First-principles data

LaNi (Cmcm)
functional: r2SCANh
ΔEf: -0.27 eV/atom
lab value: formation enthalpy = -49.6 kJ/mol, or -0.257 eV/atom (298 K, high temperature calorimetry)

monoclinic lead(II) chromate (P2_1/c, #14)
functional: RPBE
remark: it relaxed far from the starting structure
G (polycrystalline average): 10.7 GPa
polycrystalline elastic modulus E: 26.9 GPa
isotropic transverse contraction ratio: 0.254
C11: 66.2 GPa
C12: 7.2 GPa
C13: 15.8 GPa

CsTmZnTe3 (Cmcm)
functional: r2SCAN0
unit-cell parameter a: 4.376 angstrom
lattice constant b: 17.062 angstrom
length of lattice vector c: 11.576 angstrom
lab value: a = 4.347, b = 16.712, c = 11.516 Å (153 K, diffraction, on the paper's own axes)

aluminium nitride
functional: HSEsol
remark: without LO-TO splitting
maximum zone-center phonon frequency (no LO-TO splitting): 751 cm⁻¹
lab value: AlN (F-43m): highest zone-centre phonon = 646 cm⁻¹ (film, infrared spectroscopic ellipsometry)

CaTa4O11 (P6322)
functional: r2SCANh
unit-cell parameter a: 6.207 angstrom
length of lattice vector c: 12.262 angstrom
lab value: a = 6.23, c = 12.22 Å (calciotantite)

α-germanium(II) sulfide
functional: BLYP
remark: it relaxed far from the starting structure
volume per atom: 51.0 A^3/atom
lab value: volume = 20.48 Å³/atom (diffraction)

titanium aluminium carbide 312 MAX phase
functional: HSE06
Debye temperature: 827 K
lab value: Debye temperature = 765 K (312 MAX phase, calorimetric)

cubic lanthanum sesquioxide (Ia-3, #206)
functional: SCAN
unit-cell parameter a: 11.341 angstrom
lab value: a = 11.38 Å (bixbyite type)

orthorhombic Na2ZnSn2S6 (Fdd2, #43)
functional: optB88-vdW
ΔEf: -0.78 eV/atom

hexagonal RbSc(SeO3)2 (P6_3mc, #186)
functional: LAK
unit-cell parameter a: 5.641 angstrom
length of lattice vector c: 12.141 angstrom
lab value: a = 5.593, c = 12.233 Å (298 K, diffraction)

monoclinic disodium hexatitanate (C2/m, #12), with r2SCAN cell and atomic positions
functional: B3LYP
calculated band gap: 4.91 eV
lab value: band gap = 3.5 eV (powder)

zinc telluride
functional: PBEsol
unit-cell parameter a: 6.070 angstrom
lab value: a = 6.103 Å (cubic)

monoclinic SrHI3O9 (P2_1/c, #14)
functional: MS2
volume per atom: 15.0 A^3/atom

Li2Mo2O5(SeO3)2 (Pmn21), on the r2SCAN structure
functional: PBE0
calculated Eg^dir: 4.51 eV

BaZnF4 (Cmc21)
functional: r²SCAN
calculated Eg^dir: 5.44 eV

cubic aluminum monophosphide
functional: r2SCAN0
Debye temperature: 578 K
lab value: Debye temperature = 687 K (300 K)

kotoite-type trinickel diborate
functional: r2SCAN+U
remark: in its own antiferromagnetic order
net magnetic moment μ: 0.00 Bohr magnetons per atom

orthorhombic silicon(IV) selenide (Ibam, #72), at the r2SCAN+rVV10 geometry
functional: G₀W₀@r2SCAN
calculated Eg^dir: 3.71 eV

hexagonal InGaO3
functional: revPBE+D3
ΔEf: -1.70 eV/atom

monoclinic bismuth iron molybdate
functional: revPBE
spin magnetic moment μS on the iron atom: 3.61 μB

HoFeO3 (Pnma)
functional: r2SCAN+U
volume per atom: 11.1 A^3/atom
lab value: volume = 11.22 Å³/atom (diffraction)

cubic zirconium tungstate (P2_13, #198)
functional: HSE06
calculated band gap: 5.25 eV
lab value: band gap = 4.0 eV

gray arsenic (R-3m, #166)
functional: r2SCAN+D4
volume per atom: 22.1 A^3/atom
lab value: volume = 21.30 Å³/atom (4 K, diffraction)

monoclinic zinc tungsten oxide (P2/c, #13)
functional: vdW-DF3-opt2
unit-cell parameter a: 4.683 angstrom
lattice constant b: 5.744 angstrom
length of lattice vector c: 4.935 angstrom
unit-cell angle β: 90.58 degrees
lab value: a = 4.684, b = 5.71, c = 4.922 Å (monoclinic wolframite, powder, diffraction, on the paper's own axes)

beta-uranic oxide
functional: SCAN
remark: it relaxed far from the starting structure
volume per atom: 15.1 A^3/atom
lab value: UO3 (Pm-3m): volume = 17.82 Å³/atom (diffraction)

rhombohedral manganese bismuth telluride (R-3m, #166)
functional: BEEF-vdW
calculated Eg^dir: 0.86 eV
lab value: band gap = 0.17 eV (single crystal, 30 K, infrared interband onset)

hexagonal Laves phase zirconium dialuminide
functional: r2SCAN-L
ΔEf: -0.60 eV/atom
lab value: formation enthalpy = -147 kJ/mol (298.15 K, value recommended from a review of earlier thermodynamic measurements)

α-strontium metasilicate (C2/c, #15)
functional: vdW-DF-cx
calculated band gap: 4.74 eV

Er3Al5O12 (Ia-3d)
functional: revTPSS
speed of sound for longitudinal waves: 7.16 km s⁻¹
transverse sound velocity vt: 4.11 km s⁻¹
Debye temperature: 616 K
lab value: Debye temperature = 630 K

pyrite ferrous disulfide (Pa-3, #205)
functional: optB86b-vdW
G (polycrystalline average): 141 GPa
polycrystalline elastic modulus E: 330 GPa
isotropic transverse contraction ratio: 0.167
C11: 417 GPa
C12: 38.6 GPa
C13: 38.6 GPa
lab value: shear modulus = 125.7 GPa (pyrite, 298 K, isotropic average), Young's modulus = 286.8 GPa (pyrite, 298 K, average value), Poisson's ratio = 0.137 (pyrite), C11 = 367 GPa (pyrite, single crystal, 298 K), C12 = 31 GPa (single crystal, 300 K)

tetragonal uranium tetraboride (P4/mbm, #127)
functional: r2SCAN+D3
remark: in its own antiferromagnetic order
net magnetic moment μ: 0.00 Bohr magnetons per atom

delafossite copper indium oxide
functional: r2SCAN+rVV10
highest Γ phonon frequency (with NAC): 724 cm⁻¹